formula	space group	system	functional	result	observed
Li3Ta2NbO9	P-3m1	-	PBE	E_f -2.55 eV per atom	-
L12 FeNi3	-	(001) in-plane biaxial strain of -2%	PBEsol	crystallographic density Dx 9.255 g/cm^3; mean nearest-neighbor separation 2.416 angstrom; shortest Ni–X distance (X in the first shell) 2.416 angstrom; first-shell Ni bond distance (max.) 2.469 angstrom; strain perpendicular to the (001) plane 2.223 %	-
Sn3Si5	C2/c	-3.6% axial strain along [100] at fixed cross-section	GFN1-xTB (tight binding)	total energy per atom referenced to zero strain 13.60 meV atom⁻¹; uniaxial stress (tension positive) -4.827 GPa	-
Ga3AlN4	Pm	(001) in-plane biaxial strain of -3%	HSE06@PBE	calculated Eg^dir 3.966 eV	Ga3AlN4 (alloy, P63mc): band gap 3.95 eV (film, 106 nm, 300 K, spectroscopic ellipsometry)
SiSn	F-43m	-	PBEsol	bulk modulus B0 61 GPa	-
3C-silicon carbide	F-43m	uniaxial strain ∥ [001]: -2.4%	GW (G0W0@LDA)	calculated band gap 1.94 eV	unstrained SiC (3C, F-43m): band gap 2.2 eV (bulk)
Hg2SSe	P-4m2	-	MACE-MPA-0 (machine-learned potential)	lowest Γ-point phonon frequency excluding acoustic modes (imaginary reported as negative) 16.94 cm-1	-
AuAg2Cu2In7	P2	under 2 GPa	PBEsol	mean density of states in a window of roughly ±0.4 eV centred on EF 0.352 states/eV per atom	-